Ta2MgO6 (P4_2/mnm) was studied in optB88-vdW, where its calculated minimum vertical band gap equals 3.014 eV. Measurements on Ta2MgO6 (P42/mnm) find an optical gap of 4.28 eV (at an unstated temperature, from the absorption edge in transmission, on a single crystal).

Within GGA-PBEsol, MoGaB4 (Immm) is found to have a frequency of the lowest Γ-point optical mode (negative values denote imaginary frequencies) of 49.97 cm⁻¹, a λ_ep of 0.888 and a mean free path of electrons at 300 K of 3.373 nm.

Within GGA-PBEsol, CdZnMg2Li4As4 (I-42m) is found to have an enthalpy of formation of -0.6 eV/atom.

Within PET-MAD-S 1.6 (machine-learned potential), HgLiCsTe2 (I-4m2) is found to have a B_0 of 19 GPa.

LuScZnIn (I4/mmm) was studied in PET-MAD-S 1.6 (machine-learned potential), where its volume per atom equals 22 Å3/atom.

Within Stillinger-Weber (force field), ZnCd4Se2Te3 (R3m) is found to have a volume per atom of 30 Å3/atom.

TaRu2Sb (P4/mmm) (on the lattice of HfRu2Sb) was studied in WC, where its density of states within about 0.2 eV of the Fermi energy equals 1.090 states/eV per atom and its Fermi-surface average of v_F equals 3.115 10⁵ m/s.

SrBa4N2S2 (C2/m) was studied in GGA-PBEsol (remark: doubtful), where its average ε_∞ equals 6.759 and its n_∞ (orientational average) equals 2.600.

Within SevenNet-l3i5 (machine-learned potential), YTeO (Cmce) is found to have a VRH shear modulus G of 27.17 GPa, a Hill-averaged Young's modulus of 73.58 GPa, a Poisson's ratio (Hill) of 0.354, an aggregate compressional wave velocity V_P of 4.450 km s⁻¹, a polycrystalline transverse sound velocity of 2.116 km s⁻¹ and a Debye characteristic temperature from elastic data of 256.0 K.

Cu2LaSiAs (I4mm) was studied in PET-OMAD-S (machine-learned potential) (remark: without LO-TO splitting), where its highest phonon wavenumber at q = 0 (without LO–TO splitting) equals 334 cm⁻¹.

Ca6SeSTe4 (C2/m) was studied in GGA-PBEsol, where its frequency of the lowest Γ-point optical mode (negative values denote imaginary frequencies) equals 61.67 cm⁻¹, its average ε_∞ equals 6.551 and its n_∞ (orientational average) equals 2.559.

HfWSi2 (Imm2) was studied in vdW-DF-cx, where its density of states within about 0.2 eV of the Fermi energy equals 0.401 states/eV per atom and its Fermi-surface average of v_F equals 4.792 10⁵ m/s.

Ru2GeZn (P4/mmm) was studied in HSE, where its density of states within about 0.2 eV of the Fermi energy equals 0.734 states/eV per atom, its Fermi-surface average of v_F equals 4.721 10⁵ m/s, its VRH shear modulus G equals 104.4 GPa, its Hill-averaged Young's modulus equals 268.4 GPa, its stiffness matrix element C11 equals 360.5 GPa and its stiffness matrix element C12 equals 162.2 GPa.

Mg2GeSe4 (Fd-3m) was studied in HSE, where its calculated energy gap equals 0.2 eV. Experimentally, Mg2GeSe4 (orthorhombic, Pnma) has a band gap of 2.02 eV (single crystal).

Within HSE, GaGeP (P3m1) is found to have a polycrystalline transverse sound velocity of 3.533 km s⁻¹ and a Debye characteristic temperature from elastic data of 419.8 K.

Within r²SCAN, AgTiF6 (P-1) is found to have a frequency of the lowest Γ-point optical mode (negative values denote imaginary frequencies) of 90.93 cm⁻¹.

MoRu2Ni (P-6m2) was studied in MS1, where its enthalpy of formation equals 0.2 eV/atom.

PtCo4 (I4/m) was studied in PET-OMat-S (machine-learned potential), where its volume per atom equals 12 Å3/atom.

MoWN (P4/nmm) (in the unit cell of VMoN) was studied in GGA-PBEsol (remark: without LO-TO splitting), where its highest phonon wavenumber at q = 0 (without LO–TO splitting) equals 607 cm⁻¹.

Within GGA-PBEsol, AlCuRuMo5 (Pmm2) is found to have a ρ_calc of 9.690 g/cm³, an average distance from each atom to its closest neighbor of 2.494 angstrom, a lattice constant a of 4.842 angstrom, a lattice parameter b of 4.864 angstrom, a c-axis lattice parameter of 4.885 angstrom and an average distance from the Cu site to its 12 nearest neighbors of 2.718 angstrom.

AlZnMn4 (Cmmm) was studied in GGA-PBEsol, where its B_0 equals 220 GPa.

Within GGA-PBEsol, ZnHgGe2O6 (R3) is found to have a CBM effective mass of 0.15 m0.

Within HSE, Al3AgAs2Se2 (P-4m2) is found to have an enthalpy of formation of -0.7 eV/atom.

Ga2AlAsBi2 (P3m1) (in the unit cell of Ga2AlAsSb2) was studied in AM05, where its density of states within about 0.2 eV of the Fermi energy equals 0.079 states/eV per atom.